DFT results

AsNbO10SbTa (Amm2); DFT (r2SCAN) (remark: doubtful: it includes the strain energy of another functional's geometry); alloy formation enthalpy from the Amm2 parent compounds Ta2NbAsO10 and Sb2NbAsO10: -0.254 meV atom⁻¹
B2CoFe3 (Fmm2), neutral antisite Fe on the Co sublattice, under +1.6% of biaxial strain in the (010) plane ({110} on the underlying tetragonal axes), 24-atom cell; DFT (LDA); average nearest-neighbor outward relaxation at the defect site: -0.001 Å; maximum displacement of a host atom from its unrelaxed position: 0.012 Å
C2PtRb2 (P-3m1); DFT-PBE (remark: doubtful); εs: 13
NbS2 (P6_3/mmc); PBE+D3(BJ); unit-cell edge length a: 3.300 Å; lattice parameter c: 11.49 Å [lab value: a = 3.31, c = 11.89 Å (2H, diffraction)]
CdCl2 (R-3m), sheet, 2 layers; r2SCAN+D3(BJ); CBM depth below vacuum: 4.0 eV
Ge2LiN6NaSi2 (Cm); DFT-PBE; B0: 148 GPa
AsO6PbSb(11-20) surface (P312), 10.4 Å film; PET-MAD-S 1.6 (machine-learned potential); surface energy γ: 0.9 J m⁻²
Sr2ZrTiO6 (I4/m), neutral Sr vacancy, 40-atom cell, from the pure elements; r2SCAN+D3(BJ)-ATM (remark: doubtful: it includes the strain energy of another functional's geometry); ΔEf: 9.8 eV
IrO2 (P42/mnm), N substituting for O, 1 in 16; DFT-PBEsol; near-Fermi-level density of states (DOS, window half-width ≈ 0.4 eV): 0.442 states/eV per atom
HgNa2O2(110) surface (I4/mmm), 4.9 Å film; DFT-PBE; CBM depth below vacuum: 2.7 eV
V2H (I41/amd), neutral C interstitial, 24-atom cell, V-rich; DFT-PBEsol; ΔEf: -0.6 eV
Bi2Te3-type In2Te3(11-20) surface (R-3m), 6.4 Å film; DFT-PBE; surface energy γ: 0.3 J m⁻²
pyrite CuS2, substitutional Co impurity at the Cu site, 1 in 8; DFT-PBE; energy of substitution: -0.9 eV
α-quartz GeO2 (P3_121); rigid-ion Morse (force field); cell volume per atom: 17 Å3/atom [lab value: volume 13.54 Å³/atom (298 K, diffraction)]
BaO6SrTiZr(100) surface (I-4), 8.6 Å film; MACE-MPA-0 (machine-learned potential); surface energy γ: 0.9 J m⁻²
NbC (I4/mmm), neutral O interstitial, under -0.8% of biaxial strain in the (001) plane, 32-atom cell, Nb-rich; MACE-MPA-0 (machine-learned potential); ΔEf: 2.7 eV
LaNaO12Sr2Ti4 (P-42m), neutral antisite Ti on the Sr sublattice (20-fold site), 40-atom cell, from the pure elements; DFT-PBE; ΔEf: 3.4 eV
KIn4 (I4/mmm), (100) surface, 7.4 Å film; DFT (LDA); calculated bandgap energy: 0.0 eV
rock-salt HfC (Fm-3m), (001) surface, 20.9 Å film; DFT (r2SCAN); near-Fermi-level density of states (DOS, window half-width ≈ 0.2 eV): 0.098 states/eV per atom
ferroelectric LiNbO3(11-20) surface, 5.1 Å film; DFT (LDA); CBM depth below vacuum: 3.4 eV [lab value: LiNbO3 (R3c): electron affinity 1.5 eV]
NbO8ScSi2 (I-4m2); DFT-PBEsol; average electronic part of the relative permittivity: 4.700; direction-averaged n(0): 2.168; birefringence (ne − no): 0.064
3R-MoSSe, atomically thin sheet, 2 layers; WC; calculated bandgap energy: 0.7 eV [lab value: MoSSe (P3m1): band gap 1.96 eV (film, 1 layer, 13 K, scanning tunnelling spectroscopy)]
orthorhombic Ca2Ge(010) surface, 4.8 Å film; DFT (LDA) (remark: doubtful: it includes the strain energy of another functional's geometry); surface energy γ: 0.8 J m⁻²
LaTaN2O (Fmmm); DFT (r2SCAN); unit-cell edge length a: 7.916 Å; unit cell dimension b: 8.031 Å; lattice parameter c: 8.273 Å
1T-CrTe2; DFT (LDA); near-Fermi-level density of states (DOS, window half-width ≈ 0.2 eV): 0.545 states/eV per atom; mean magnitude of the group velocity on the Fermi surface: 4.745 10⁵ m/s; degree of spin polarisation around EF: 55.78 %; max. atomic spin moment ms: 2.530 μB
Cd2PS6Sb (Cm); PBEsol+D3(BJ) (remark: doubtful: it includes the strain energy of another functional's geometry); ΔHf: -0.4 eV per atom
Sb4Se3Te3, S substituting for Te (site 3 of 3) in a sheet, 1 in 6; DFT (LDA); CBM depth below vacuum: 4.8 eV
CsRb(110) surface (Pm-3m), 20.3 Å film; DFT-PBE (remark: doubtful); near-Fermi-level density of states (DOS, window half-width ≈ 0.2 eV): 1.015 states/eV per atom
Ni3Pt, slab cut parallel to the (111) plane, about 8 Å thick, with Fe for the outermost Pt; DFT-PBEsol; net spin moment: 0.9 μ_B/atom
rutile O2Sn(100) surface (P4_2/mnm), 7.2 Å film; hybrid DFT (HSE06); CBM depth below vacuum: 6.2 eV [lab value: O2Sn (P42/mnm): electron affinity 4.8 eV]
C2GeSi2Sn (P3m1), substitutional As impurity at the Sn site (site 1 of 2), 12.5% As; DFT-PBE; near-Fermi-level density of states (DOS, window half-width ≈ 0.4 eV): 0.132 states/eV per atom
MoN2W(11-20) surface (P-6m2), 8.5 Å film; DFT (r2SCAN); work function Φ: 4.4 eV